DFT results

| formula | symmetry | case | functional | remark | result | experiment |
|---|---|---|---|---|---|---|
| Nb3VAs4Te4 | No. 5 | at 6 GPa | r2SCAN | - | lattice constant a 6.392 Å; lattice constant b 12.66 Å; lattice constant c 6.395 Å; density 7.907 g/cm³; mean distance to the nearest neighbour 2.695 Å; shortest distance from V to its first shell of neighbours 2.711 Å | - |
| La4PSbAs2 | Cmmm | - | r2SCAN | - | lattice constant a 8.858 Å; lattice constant b 12.51 Å; lattice constant c 4.415 Å; density 5.826 g/cm³; mean distance to the nearest neighbour 3.086 Å; shortest distance from Sb to its first shell of neighbours 3.208 Å | - |
| MnPd5 | No. 38 | +0.75% uniaxial strain along [100] | PBEsol | - | lattice constant a 4.504 Å; lattice constant b 8.160 Å; lattice constant c 4.728 Å; density 11.22 g/cm³; mean distance to the nearest neighbour 2.713 Å; shortest distance from Pd to its first shell of neighbours 2.706 Å | - |
| 4H-SnS2 | - | - | r2SCAN+rVV10 | - | lattice constant a 3.662 Å; lattice constant c 11.93 Å; density 4.385 g/cm³; mean distance to the nearest neighbour 2.572 Å | a = 3.65, c = 11.8 Å (berndtite-4H); SnS2 (P-3m1): density 4.5 g/cm³ (288 to 298 K) |
| La2Ir3GaSi4 | P-4m2 | at 1.5 GPa | r2SCAN | - | lattice constant a 4.222 Å; lattice constant c 9.999 Å; density 9.655 g/cm³; mean distance to the nearest neighbour 2.590 Å; shortest distance from La to its first shell of neighbours 3.198 Å; longest distance from La to its first shell of neighbours 3.306 Å | - |
| SrCaIrPtSn4 | No. 38 | +1% biaxial strain in the (001) plane | r2SCAN | - | lattice constant a 7.722 Å; lattice constant b 4.416 Å; lattice constant c 11.21 Å; density 8.602 g/cm³; mean distance to the nearest neighbour 2.851 Å; shortest distance from Sr to its first shell of neighbours 3.115 Å | - |
| C16H10ZnN4O2 | No. 2 | at 1 GPa | r2SCAN+D3(BJ) | - | lattice constant a 3.595 Å; lattice constant b 8.408 Å; lattice constant c 10.36 Å; density 1.944 g/cm³; mean distance to the nearest neighbour 1.196 Å; shortest distance from C to its first shell of neighbours 1.080 Å | - |
| WGaF6 | No. 216 | - | r2SCAN | doubtful | lattice constant a 8.342 Å | - |
| HfZrTi6N8 | No. 69 | - | r2SCAN | - | lattice constant a 6.132 Å; lattice constant b 8.669 Å; lattice constant c 12.25 Å; density 6.824 g/cm³; mean distance to the nearest neighbour 2.126 Å; shortest distance from Zr to its first shell of neighbours 2.189 Å | - |
| Ti6NiBi2 | No. 189 | - | PBEsol | - | lattice constant a 7.304 Å; lattice constant c 3.472 Å; density 7.907 g/cm³; mean distance to the nearest neighbour 2.641 Å | - |
| Tl2RuCl2Br4 | No. 12 | - | r2SCAN | - | lattice constant a 11.96 Å; lattice constant b 7.409 Å; lattice constant c 7.548 Å; density 5.716 g/cm³; mean distance to the nearest neighbour 2.626 Å; β of the conventional cell 128.5 ° | - |
| Mg2Cd5STe6 | No. 8 | - | HSE06 | - | lattice constant a 32.53 Å; lattice constant b 4.554 Å; lattice constant c 6.395 Å; density 5.034 g/cm³; mean distance to the nearest neighbour 2.727 Å; β of the conventional cell 101.2 ° | - |
| C20H14N2O2 | No. 2 | - | rVV10 | - | lattice constant a 7.299 Å; lattice constant b 8.284 Å; lattice constant c 12.73 Å; density 1.497 g/cm³; mean distance to the nearest neighbour 1.153 Å | a = 7.473, b = 8.323, c = 13.124 Å (single crystal, 293 K, single-crystal X-ray diffraction, on the paper's own axes) |
| FeCo2Ni9 | P4/mmm | at 8 GPa | PBEsol | - | lattice constant a 3.431 Å; lattice constant c 10.30 Å; density 9.610 g/cm³; mean distance to the nearest neighbour 2.422 Å; shortest distance from Co to its first shell of neighbours 2.417 Å; longest distance from Co to its first shell of neighbours 2.430 Å | - |
| FeCu2 | No. 69 | - | PBEsol | not the ground state | lattice constant a 3.480 Å; lattice constant b 3.518 Å; lattice constant c 11.01 Å; density 9.015 g/cm³; mean distance to the nearest neighbour 2.474 Å; shortest distance from Cu to its first shell of neighbours 2.474 Å | - |
| Li2Au2SeS | No. 12 | +1% biaxial strain in the (010) plane | HSE06 | doubtful: two programs disagree under PBEsol | lattice constant a 10.72 Å; lattice constant b 4.581 Å; lattice constant c 11.82 Å; longest distance from Li to its first shell of neighbours 3.068 Å; strain normal to the (010) plane -0.976 % | - |
| C16H20S2 | P-1 | at 2 GPa | r2SCAN+D3(BJ) | - | lattice constant a 6.470 Å; lattice constant b 7.019 Å; lattice constant c 7.448 Å; density 1.492 g/cm³; mean distance to the nearest neighbour 1.153 Å; shortest distance from H to its first shell of neighbours 1.080 Å | - |
| Cu3PSSe3 | No. 8 | - | PBEsol | - | lattice constant a 7.575 Å; lattice constant b 7.647 Å; lattice constant c 6.486 Å; density 5.302 g/cm³; mean distance to the nearest neighbour 2.230 Å; β of the conventional cell 125.1 ° | - |
| YCoGe2 | No. 63 | - | PBEsol | - | lattice constant a 4.092 Å; lattice constant b 16.39 Å; lattice constant c 4.096 Å; density 7.089 g/cm³; mean distance to the nearest neighbour 2.466 Å | - |
| orthorhombic NaBF4 | - | +1.2% uniaxial strain along [001] | PBEsol | - | lattice constant a 6.829 Å; lattice constant b 6.148 Å; lattice constant c 6.917 Å; density 2.511 g/cm³; mean distance to the nearest neighbour 1.566 Å; shortest distance from Na to its first shell of neighbours 2.340 Å | NaBF4 (Cmcm): a = 6.842, b = 6.272, c = 6.795 Å (293 K, synchrotron powder XRD, on the paper's own axes); unstrained NaBF4 (orthorhombic, Cmcm): density 2.47 g/cm³ |
| TiSn2PtS8 | No. 8 | at 1 GPa | r2SCAN+rVV10 | - | lattice constant a 23.13 Å; lattice constant b 3.566 Å; lattice constant c 6.214 Å; density 4.949 g/cm³; mean distance to the nearest neighbour 2.445 Å; shortest distance from Pt to its first shell of neighbours 2.392 Å | - |
| CS2 | Pnma | at 1.5 GPa | HSE06+D3 | - | lattice constant a 8.383 Å; lattice constant b 6.313 Å; lattice constant c 5.437 Å; density 1.758 g/cm³; mean distance to the nearest neighbour 1.540 Å; shortest distance from S to its first shell of neighbours 1.540 Å | CS2 (Cmce) at ambient pressure: density 1.554 g/cm³ |
| C4H9NO4Se | Pc | at 2 GPa | HSE06+D3 | - | lattice constant a 6.737 Å; lattice constant b 4.785 Å; lattice constant c 11.81 Å; density 2.092 g/cm³; mean distance to the nearest neighbour 1.151 Å; shortest distance from O to its first shell of neighbours 1.039 Å | - |
| C2H16B9N | P21 | - | rVV10 | - | lattice constant a 5.502 Å; lattice constant b 8.878 Å; lattice constant c 9.757 Å; density 1.055 g/cm³; mean distance to the nearest neighbour 1.191 Å; β of the conventional cell 90.19 ° | a = 5.618, b = 9.087, c = 9.844 Å (single crystal, 293 K, single-crystal X-ray diffraction, on the paper's own axes) |
| cubic GeTe | No. 225 | at 8 GPa | r2SCAN | - | lattice constant a 5.734 Å; density 7.056 g/cm³; mean distance to the nearest neighbour 2.867 Å; shortest distance from Ge to its first shell of neighbours 2.867 Å; longest distance from Ge to its first shell of neighbours 2.867 Å; change in volume -11.63 % | GeTe (halite, Fm-3m) at ambient pressure: density 6.14 g/cm³; GeTe (β, rock-salt, Fm-3m) at ambient pressure: a = 6.01 Å (high-temperature phase, stable above 630-700 K) |
| Pb6CdSnS8 | P2/m | - | r2SCAN | - | lattice constant a 7.237 Å; lattice constant b 4.167 Å; lattice constant c 13.80 Å; density 7.017 g/cm³; mean distance to the nearest neighbour 2.875 Å; β of the conventional cell 100.2 ° | - |
| Pb4Sn4S2Te5Se | No. 10 | - | r2SCAN | - | lattice constant a 7.676 Å; lattice constant b 4.436 Å; lattice constant c 14.69 Å; density 7.029 g/cm³; mean distance to the nearest neighbour 3.077 Å; β of the conventional cell 99.99 ° | - |
| Ge2Bi2Te5 | Cm | +1.6% biaxial strain in the (100) plane | HSE06 | - | lattice constant a 13.82 Å; lattice constant b 6.231 Å; lattice constant c 9.848 Å; density 6.552 g/cm³; mean distance to the nearest neighbour 2.836 Å; shortest distance from Bi to its first shell of neighbours 2.925 Å | unstrained Ge2Bi2Te5 (trigonal, P-3m1): density 7.28 g/cm³ (87 K, from X-ray cell) |
| Zr2TiPd2Ni2As4 | No. 6 | -1.5% biaxial strain in the (001) plane | r2SCAN | - | lattice constant a 6.363 Å; lattice constant b 3.779 Å; lattice constant c 7.467 Å; density 7.956 g/cm³; mean distance to the nearest neighbour 2.469 Å; shortest distance from Ni to its first shell of neighbours 2.348 Å | - |
| D019 MoCo3 | - | +1% biaxial strain in the (0001) plane | PBEsol | - | lattice constant a 5.090 Å; lattice constant c 4.005 Å; density 10.08 g/cm³; mean distance to the nearest neighbour 2.471 Å; shortest distance from Mo to its first shell of neighbours 2.510 Å; longest distance from Mo to its first shell of neighbours 2.545 Å | unstrained MoCo3 (DO19, P63/mmc): a = 5.125, c = 4.113 Å |
| Cu3AsS4 | No. 6 | - | r2SCAN | - | lattice constant a 6.004 Å; lattice constant b 4.033 Å; lattice constant c 6.069 Å; density 4.451 g/cm³; mean distance to the nearest neighbour 2.254 Å; β of the conventional cell 91.67 ° | Cu3AsS4 (orthorhombic, Pmn21): density 4.37 g/cm³ (experimental) |
| HfPd8 | No. 139 | +2% uniaxial strain along [001] | r2SCAN | - | lattice constant a 8.294 Å; lattice constant c 4.026 Å; density 12.35 g/cm³; mean distance to the nearest neighbour 2.752 Å; shortest distance from Pd to its first shell of neighbours 2.748 Å; longest distance from Pd to its first shell of neighbours 2.823 Å | - |